DFT results

Q: What does r2SCAN+D3(BJ) give for Hg4Se3S (Pm)?
A: The theoretical VBM–CBM gap is 1.24 eV.

Q: What does PBEsol give for the (110) surface of Rb₄HfTe₄ (I4̄2m) (t_film = 20.9 Å)?
A: The theoretical VBM–CBM gap is 2.24 eV.

Q: What does GW (G₀W₀@r2SCAN) give for the (110) surface of Pb₃SnSe₄ (P4/mmm) (t_film = 9.1 Å)?
A: The theoretical VBM–CBM gap is 0.92 eV.

Task: estimate the HSEsol result for the (100) surface of ordered Mg₀.₅Zn₀.₅Se (Pmn2₁) (t_film = 8.2 Å).
Answer: theoretical VBM–CBM gap 3.26 eV

Task: estimate the HISS result for YSeO₃F (P2₁/m).
Answer: theoretical VBM–CBM gap 6.29 eV

Task: estimate the HSE06 result for a (100) film of HfTi2Al2 (about 7 Å thick (on the ordered crystal's own axes), with In for the outermost Al).
Answer: theoretical VBM–CBM gap 0.00 eV

Task: estimate the rVV10 result for a nanosheet of neptunium(III) iodide (NpI₃) (Cmcm) (3-layer slab).
Answer: theoretical VBM–CBM gap 0.49 eV

Q: What does HSE12s give for the (101̄0) surface of WCoGe (P6̄2m) (t_film = 15.6 Å)?
A: The theoretical VBM–CBM gap is 0.00 eV.

Task: estimate the HISS result for CsK2HSe2O8 (Cm) (remark: doubtful: the cells may differ in a second way, such as a distortion that only some of them made, so their differences needn't come from the stated change).
Answer: theoretical VBM–CBM gap 6.82 eV

Task: estimate the TASK result for SrVAlS₄ (P4/nbm).
Answer: theoretical VBM–CBM gap 0.61 eV

Task: estimate the PBEsol result for the (100) surface of SrRh₂Zn₂ (I4/mmm) (t_film = 4.3 Å).
Answer: theoretical VBM–CBM gap 0.00 eV

Task: estimate the r2SCAN result for Bi₂Se₂S (C2/m).
Answer: theoretical VBM–CBM gap 0.68 eV

Task: estimate the HSE06 result for the (100) surface of CdHg2Zn2Se5 (Imm2) (8.3 Å film).
Answer: theoretical VBM–CBM gap 1.66 eV

Task: estimate the HSE06 result for the (100) surface of Fe₆Ga₂Al (C2/m) (t_film = 3.9 Å).
Answer: theoretical VBM–CBM gap 0.00 eV

Q: What does r2SCAN+rVV10 give for the (101̄0) surface of lead monoselenide (PbSe) (P6₃/mmc) (t_film = 3.6 Å)?
A: The theoretical VBM–CBM gap is 0.00 eV.
When bulk PbSe (Fm-3m) is measured, the band gap is 0.27 eV (approximate).

Q: What does LDA give for the (110) surface of Heusler TiNi2Ga (Fm-3m) (8.2 Å film)?
A: The theoretical VBM–CBM gap is 0.00 eV.

Task: estimate the r2SCAN result for a (101) film of TaAu (about 12 Å thick ({111} on the underlying cubic axes), with Nb for the outermost Ta).
Answer: theoretical VBM–CBM gap 0.00 eV

Q: What does HSE06 give for SrMo₂S₆ (C2/m)?
A: The theoretical VBM–CBM gap is 1.12 eV.

Task: estimate the HSE06 result for the (100) surface of trilithium niobate (Li₃NbO₄) (I4/mmm) (t_film = 10.2 Å).
Answer: theoretical VBM–CBM gap 3.00 eV

Q: What does r2SCAN give for the (110) surface of In₂AlP₃ (Cmc2₁) (t_film = 11.9 Å)?
A: The theoretical VBM–CBM gap is 1.99 eV.

Task: estimate the HSEsol result for the (100) surface of rubidium trichlorostannate (RbSnCl₃) (P2₁/m) (t_film = 22.0 Å).
Answer: theoretical VBM–CBM gap 3.98 eV

Task: estimate the HSE06 result for a film, in (001) orientation, of Nb₃WMo₂ (~14 Å thick ({110} of the parent cubic lattice)).
Answer: theoretical VBM–CBM gap 0.00 eV

Task: estimate the HSE06 result for the (010) surface of LaMoO4 (C2/c) (5.7 Å film).
Answer: theoretical VBM–CBM gap 1.92 eV

Task: estimate the HSE12 result for Sc₂HfP₂ (P4/mbm).
Answer: theoretical VBM–CBM gap 0.00 eV

Q: What does r2SCAN+rVV10 give for a nanosheet of PbClI (P3m1) (3-layer slab)?
A: The theoretical VBM–CBM gap is 2.94 eV.

Q: What does HSE06 give for the (110) surface of Ir₄RhAl₅ (P4/mmm) (t_film = 4.2 Å)?
A: The theoretical VBM–CBM gap is 0.00 eV.

Q: What does HISS+SOC give for the (010) surface of SrAgBiSe3 (P21/m) (6.3 Å film)?
A: The theoretical VBM–CBM gap is 1.25 eV.

Task: estimate the HISS result for a nanosheet of diindium pentatelluride (In₂Te₅) (C2/m) (1 layer thick).
Answer: theoretical VBM–CBM gap 1.95 eV

Task: estimate the LDA result for SrZrN₂ (Imma).
Answer: theoretical VBM–CBM gap 0.00 eV

Task: estimate the HSE06 result for the (101̄0) surface of Y₃RhAl₃Sn₂ (P6̄2m) (t_film = 6.2 Å).
Answer: theoretical VBM–CBM gap 0.00 eV

Task: estimate the N12-SX result for IrSb₂ (P2₁/c).
Answer: theoretical VBM–CBM gap 0.80 eV
As measured, it has a band gap of 0.98 eV (polycrystal, from high-temperature transport measurements).

Q: What does LDA give for Mo₃Ni (Pm3̄n)?
A: The theoretical VBM–CBM gap is 0.00 eV.